Calculated properties

With PBEsol, we obtain for orthorhombic SnSrHfTiO₆ [No. 25] (remark: without LO-TO splitting) a highest phonon wavenumber at q = 0 (without LO–TO splitting) of 788 cm⁻¹.
Calculations on PtCoCuAl [P4mm] with PET-OMat-S (machine-learned potential) (remark: without LO-TO splitting) yield a highest phonon wavenumber at q = 0 (without LO–TO splitting) of 304 cm⁻¹.
Calculations on orthorhombic SeSnO₄ [No. 65] with PET-OMAD-S (machine-learned potential) (remark: without LO-TO splitting) yield a highest phonon wavenumber at q = 0 (without LO–TO splitting) of 640 cm⁻¹.
Calculations on NaCl-type cupric oxide (under 16 GPa) with PBE (remark: without LO-TO splitting) yield a highest phonon wavenumber at q = 0 (without LO–TO splitting) of 415 cm⁻¹. In experiments on CuO (monoclinic (tenorite), C2/c) at ambient pressure, the highest zone-centre phonon is 625 cm⁻¹ (powder, 300 K, Raman spectroscopy).
With PBE, we obtain for trigonal Mg₂ZnO₃ [No. 164] (uniaxial strain ∥ [0001]: +2%) (remark: without LO-TO splitting) a highest phonon wavenumber at q = 0 (without LO–TO splitting) of 593 cm⁻¹.
Calculations on rhombohedral YSc₃GaN₅ [No. 160] with PET-OMat-S (machine-learned potential) (remark: without LO-TO splitting) yield a highest phonon wavenumber at q = 0 (without LO–TO splitting) of 634 cm⁻¹.
With PBEsol, we obtain for rhombohedral NiAg [No. 166] (under 1.5 GPa) (remark: without LO-TO splitting) a highest phonon wavenumber at q = 0 (without LO–TO splitting) of 256 cm⁻¹.
Calculations on α-hafnium with PBE (remark: without LO-TO splitting) yield a highest phonon wavenumber at q = 0 (without LO–TO splitting) of 97 cm⁻¹.
With PBEsol, we obtain for wurtzite cadmium telluride [No. 186] (under 1.5 GPa) (remark: without LO-TO splitting) a highest phonon wavenumber at q = 0 (without LO–TO splitting) of 154 cm⁻¹. In the lab, CdTe (F-43m) at ambient pressure shows a highest zone-centre phonon of 141 cm⁻¹ (Raman scattering).
Calculations on rhombohedral BAlNP [No. 160] (under biaxial strain of -1% in the (0001) plane) with PBEsol (remark: without LO-TO splitting) yield a highest phonon wavenumber at q = 0 (without LO–TO splitting) of 867 cm⁻¹.
With MACE-MPA-0 (machine-learned potential), we obtain for cubic Ba₂RuSnO₆ [No. 225] (remark: without LO-TO splitting) a highest phonon wavenumber at q = 0 (without LO–TO splitting) of 640 cm⁻¹.
With SevenNet-l3i5 (machine-learned potential), we obtain for tetragonal HfTaTi₂O₈ [No. 115] (remark: without LO-TO splitting) a highest phonon wavenumber at q = 0 (without LO–TO splitting) of 664 cm⁻¹.